1. AlCmO3 [No. 62]: DFT (r2SCAN) atomic volume 11 Å³/atom
2. Sr2FeO2(BO3) [No. 113]: r2SCAN+U atomic volume 13 Å³/atom
3. CsBSe3 [No. 14]: r2SCAN+rVV10 total magnetic moment per atom 0.0 Bohr magnetons per atom
4. RbFeSe2 [No. 119]: r2SCAN+rVV10 atomic volume 27 Å³/atom
5. Na2Bi2Sc3F17 [P-1], no spin: r2SCAN+rVV10 ρ 4.34 g cm⁻³, cohesive energy (E_coh) 4.96 eV per atom
6. LiNiO2 [C2/m]: r2SCANh E_form -1.6 eV per atom; vs experiment: LiNiO2 (R-3m): formation enthalpy -593.2 kJ/mol (powder, 298 K, high-temperature oxide melt drop solution calorimetry)
7. V2(BO3)(CO3) [No. 13]: DFT (r2SCAN) ρ 3.83 g cm⁻³, energy above the convex hull of competing phases 238 meV per atom, cohesive energy (E_coh) 6.09 eV per atom
8. LiBe(CO3)F [No. 146]: r2SCAN, on the structure from HSE06 r2SCAN electronic dielectric constant ε∞ 2.01
9. LiHF2 [R-3m]: DFT (r2SCAN) ρ 2.30 g cm⁻³, energy above the convex hull of competing phases -19 meV per atom, cohesive energy (E_coh) 3.88 eV per atom; vs experiment: density 2.22 g/cm³
10. NiZr4S8 [No. 156], u: 9.2, double counting: fixed, kelvin: 600: PBEsol+DMFT at 600 K with U = 9.2 eV and a fixed double counting magnetic-ion share of the DMFT DOS at the gap edge where that share is smaller (0 if gapless or if a wide band sets the gap) 0.0 %
11. Cs2MnI4 [No. 11]: r2SCAN+U+rVV10 maximum atomic magnetic moment μ_max 4.49 Bohr magnetons, magnetic polarization J 0.00 T, E(lowest non-FM order) − E(FM) -1 meV per magnetic atom
12. SrInAlAs2 [No. 164]: r2SCAN+rVV10 total magnetic moment per atom 0.0 Bohr magnetons per atom
13. Li10Mn8Ni9Ge9 [No. 44]: DFT (r2SCAN) ρ 6.35 g cm⁻³, energy above the convex hull of competing phases 5 meV per atom, cohesive energy (E_coh) 3.64 eV per atom, DOS(EF) 0.26 per eV per atom
14. PdBe3B [No. 160]: DFT (r2SCAN) ρ 4.88 g cm⁻³, cohesive energy (E_coh) 4.37 eV per atom, DOS(EF) 0.15 per eV per atom
15. CoSO4·H2O [No. 15]: DFT (r2SCAN) E_form -1.3 eV per atom; vs experiment: formation enthalpy -1199 kJ/mol for CoH2SO5 (298.15 K, compiled experimental value)
16. Ba2YGaTe5 [No. 36]: hybrid DFT (HSE06) calculated bandgap energy 1.1 eV; vs experiment: band gap 1.08 eV (powder, diffuse reflectance)